Simulation summary

Q: What does DFT-LDA give for a neutral N vacancy (VN) (next to 1 Ge and 2 Si) in Ge₃Si₃N₈ (P31c) (28-atom cell) (remark: doubtful)?
A: The M_tot per cell is 0.496 μB and the maximum atom-resolved spin moment is 0.079 μB.

Task: estimate the GGA-PBE result for As substituting for Sb (AsSb) (7-fold site) in Ir3Ge7-type trimolybdenum heptaantimonide (1 in 28).
Answer: unit-cell edge length a 9.635 Å, mean dopant-site bond length (CN = 7) 2.879 Å and relative change in mean atomic volume -0.751 %

Q: What does PET-OMat-S (machine-learned potential) give for a neutral H vacancy (VH) in rock-salt rubidium hydride (Fm3̄m) (32-atom cell, H-rich)?
A: The formation energy is 0.88 eV.

Task: estimate the PBE+D3(BJ) result for a neutral Se vacancy (VSe) (site 3 of 7) in TiZr₃SSe₇ (P3m1) (36-atom cell).
Answer: average outward relaxation of the first-neighbor shell around the defect 0.263 Å and largest atomic shift in the host crystal 0.285 Å

Q: What does HSE give for Ga₃AlN₄(010) surface (C2/m) (7.5 Å film) (remark: doubtful: the step to a band edge, which was taken from another method's bands, may not hold here)?
A: The calculated smallest direct gap is 0.599 eV.
In experiments on Ga3AlN4 (alloy, P63mc), the band gap is 3.95 eV (film, 106 nm, 300 K, spectroscopic ellipsometry).

Task: estimate the HSE06@PBE result for a (010) slab of hydrophilite (calcium dichloride) (9.7 Å film).
Answer: calculated smallest direct gap 6.790 eV
Experimentally, bulk CaCl2 (Pnnm) has a band gap of 10.5 eV (single crystal, XPS and quantum yield).

Q: What does PET-OMat-S (machine-learned potential) give for the (10-10) surface of CaGa2 (P63/mmc) (7.7 Å film)?
A: The surface energy per unit area is 1.17 J m-2.

Task: estimate the HSE06@PBE result for a sheet of Zn2PI (remark: doubtful).
Answer: E_vac − E_VBM 4.46 eV

Task: estimate the GGA-PBE result for As substituting for Se (AsSe) (site 2 of 4) in AgFeGa₄Se₈ (P1) (1 in 16).
Answer: ΔE_sub 0.97 eV

Task: estimate the GGA-PBEsol result for WMoN₂ (Pmm2).
Answer: formation energy -0.40 eV/atom

Task: estimate the MACE-MPA-0 (machine-learned potential) result for Ga substituting for Al (GaAl) in Sc₂InAlN₄ (Pmm2) (1 in 4).
Answer: ΔE_sub 1.95 eV

Q: What does HSE06@PBE give for BiSeI (Pnma)?
A: The calculated width of the largest electronic gap close to EF is 2.212 eV and the calculated energy gap between occupied and unoccupied states is 2.212 eV.
In the lab, it shows a band gap of 1.29 eV (powder, diffuse reflectance).